Computed values

- ordered In$_{0.5}$Ga$_{0.5}$S (R3m), two-dimensional crystal, 3 layers thick: PBE+D3 (remark: doubtful) valence band maximum below the vacuum level 6.2 eV
- zinc-blende gallium monoarsenide: PET-OMat-S (machine-learned potential) average volume per atom 24 Å³/atom [measured: volume 22.59 Å³/atom (diffraction)]
- BeZn$_2$S$_3$ (P3m1), In-for-Zn substitution (site 2 of 2), 12.5% In-doped: DFT (PBEsol) (remark: doubtful: the moment doesn't fit the electron count, so bands are partly filled on this k-mesh) net spin magnetisation per cell 0.556 Bohr magnetons, highest spin moment of any atom 0.096 Bohr magnetons
- YSc$_2$InAlN$_5$ (010) surface (Imm2), film 4.6 angstroms in thickness: DFT (PBEsol) valence band maximum below the vacuum level 3.8 eV
- ordered Ga$_{0.5}$Al$_{0.5}$P (11$\bar{2}$0) surface (R3m), film 11.7 angstroms in thickness: WC valence band maximum below the vacuum level 5.4 eV
- L12 HfRh$_3$ (111) surface, film 4.5 angstroms in thickness: DFT (PBEsol) DOS within ~0.2 eV of E$_F$ 1.141 states/eV per atom
- SrS (strontium monosulfide), (001) surface slab, thickness ≈ 9 Å, Ba substituted for the outermost Sr: optB88-vdW valence band maximum below the vacuum level 3.2 eV
- thortveitite-type magnesium diarsenate (110) surface, film 10.2 angstroms in thickness: DFT (PBE) calculated smallest direct gap 3.518 eV
- In$_2$Al$_5$AsSb$_3$P$_3$ (Cm): DFT-LDA orientationally averaged effective hole mass (harmonic average) 0.293 m_0
- RbLaAu4O8 (I-4), neutral O vacancy (site 2 of 2), 28-atom cell: DFT (PBEsol) largest displacement of a host atom 0.433 Å
- BaAg$_2$SnSe$_4$ (I222), Cd-for-Ag substitution, 12.5% Cd-doped: DFT (PBE) lattice parameter a 7.172 Å, cell length b 7.677 Å, c-axis lattice parameter 8.585 Å, volumetric strain based on volume per atom 0.064 %
- ordered Ge$_{0.75}$Si$_{0.25}$ (10$\bar{1}$0) surface (P6$_3$mc), 3.4 Å slab, dangling bonds saturated with H: DFT-LDA electron affinity χ 3.3 eV